formula	symmetry	system	theory	remark	result	measured
Co2Pt7	Fmmm	-	r2SCAN meta-GGA	-	net magnetization 0.70 Bohr magnetons per atom	-
As2 Ga1 In3 P2	C2	-	DFT-LDA	doubtful: it includes the strain energy of another functional's geometry	energy difference ΔE with respect to the Amm2 ordered configuration 1.241 meV/atom	-
As2 B2 In3 Sb3	Cm	-	PET-OMAD-S (machine-learned potential)	-	formation energy per atom 0.21 eV atom⁻¹	-
ZrPtSSe3	Pm	-	MACE-MPA-0+D3(BJ) (machine-learned potential)	-	bulk modulus B 44 GPa	-
C1 Ge6 Si6 Sn1	Cm	-	PET-OMAD-S (machine-learned potential)	without LO-TO splitting	highest Γ-point phonon frequency 679 cm^-1	-
C1 N1 Ti2	C2/m	+3% uniaxial strain along [100], other dimensions held	r2SCAN meta-GGA	-	mean nearest-neighbour distance 2.150 angstrom; minimum distance from C to its nearest neighbors 2.148 angstrom; largest C–ligand distance in the first coordination shell 2.176 angstrom	-
Nb$_{6}$AgHg$_{3}$ intermetallic	Amm2	-	r2SCAN-L	doubtful: it includes the strain energy of another functional's geometry	formation energy per atom 0.17 eV atom⁻¹	-
Rb$_{2}$KHg$_{3}$Bi$_{2}$ intermetallic	R$\bar{3}$m	-	DFT (PBEsol)	-	DOS within ~0.2 eV of E$_{F}$ 0.759 states/eV per atom	-
barium strontium tin selenide BaSrSn$_{2}$Se$_{4}$	P2/m	-	TASK	-	electron band mass 0.29 m0	-
NiAs-type titanium monoantimonide	-	-	DFT-LDA	-	volume per atom 20.9 Å³/atom	volume = 22.91 Å³/atom (diffraction)
copper germanide Cu$_{6}$Ge	R$\bar{3}$m	-	DFT (PBEsol)	-	DOS within ~0.2 eV of E$_{F}$ 0.288 states/eV per atom	-
MoRu$_{4}$Al$_{3}$ intermetallic	Fmmm	-	PET-MAD-S 1.6 (machine-learned potential)	-	volume per atom 13.7 Å³/atom	-
lead tin cadmium telluride PbSn$_{2}$CdTe$_{4}$	Pmm2	-	PET-OMAD-S (machine-learned potential)	-	lowest zone-center optical phonon frequency (negative if imaginary) 13.35 cm^-1	-
MoPt$_{3}$Cu$_{2}$ intermetallic	P4/mmm	-0.5% biaxial strain in the (001) plane	r2SCAN-L	-	computed band gap 0.00 eV	-
Pb2CdSnTe4	R-3m	-	HISS	-	computed band gap 0.56 eV	-
hafnium niobium fluoride HfNbF$_{6}$	Fm$\bar{3}$m	-	DFT-LDA	doubtful: it includes the strain energy of another functional's geometry	formation energy per atom -3.13 eV atom⁻¹	-